Q: What does PW91 give for delta-niobium nitride?
A: The bulk modulus B is 309 GPa.
Measurements on it find a bulk modulus of 292 GPa (single crystal, from measured single-crystal elastic constants).

Task: estimate the GGA-PBE result for MnNa2Cl4 in Pbam (+3% [001] uniaxial strain).
Answer: cell volume per atom 23.5 Å³ per atom
Measurements on unstrained MnNa2Cl4 (Pbam) find a volume of 22.66 Å³/atom (diffraction).